Q: What does HSE06 give for tetragonal Ge2NbSb2Zr (P4mm, #99) (-1% isotropic strain within the (001) plane) (remark: without LO-TO splitting)?
A: The highest optical phonon frequency at Γ is 253 1/cm.

Q: What does revTPSS give for chalcopyrite CdGeP2 (I-42d, #122) (-1% isotropic strain within the (001) plane)?
A: The computed min. direct gap is 1.070 eV.
As measured, unstrained CdGeP2 (I-42d) has a band gap of 1.8 eV.

Q: What does r²SCAN give for orthorhombic Ti-Au compound TiAu5 (Cmmm, #65) (under 15 GPa)?
A: The cell parameter a is 4.079 Å, the unit cell dimension b is 12.11 Å, the unit-cell parameter c is 3.881 Å, the calculated density is 17.89 g/cm³, the mean nearest-neighbour (NN) spacing is 2.766 Å and the distance from titanium to the closest atom in its first coordination shell is 2.763 Å.

Q: What does r2SCAN+D3(BJ) give for gamma-GaSe?
A: The computed min. direct gap is 1.463 eV.
In the lab, it shows a band gap of 2.0 eV.